SOGGA11-X run on Ga4Se3S in P63mc finished: calculated bandgap energy = 3.61 eV
HSEsol run on 1T-Se2V, at 1.5 GPa finished: calculated bandgap energy = 0.00 eV
DSH run on ScNbO4 in Cmmm, +1.6% uniaxial strain along [100] finished: calculated bandgap energy = 4.22 eV; vs measured: unstrained ScNbO4 (monoclinic wolframite-type, P2/c): band gap = 4.8 eV (powder, UV-vis diffuse reflectance)
LDA run on Al2Cu4GaInS8 in Amm2, +2% uniaxial strain along [100] finished: calculated bandgap energy = 0.54 eV
HSE06 run on Ni3O4Sr in P4/mmm (remark: doubtful) finished: calculated bandgap energy = 1.16 eV
r²SCAN run on Cs3Na6SbAs2O12 in I222 finished: calculated bandgap energy = 3.49 eV
PBEsol run on AuNi2Zn in I4/mmm finished: calculated bandgap energy = 0.00 eV
HSE06 run on BaPdSb in P63/mmc finished: calculated bandgap energy = 0.00 eV
HSE06 run on Co8Fe in I4/mmm, +2% uniaxial strain along [110], other dimensions held finished: calculated bandgap energy = 0.00 eV
LDA run on NbO8Ru3 in C2/m, at 20 GPa finished: calculated bandgap energy = 0.00 eV
PBEsol run on AlIn2N4Sc in I4/mmm finished: calculated bandgap energy = 0.98 eV
HSE06 run on Au4Sb4Sr in I4/m finished: calculated bandgap energy = 0.00 eV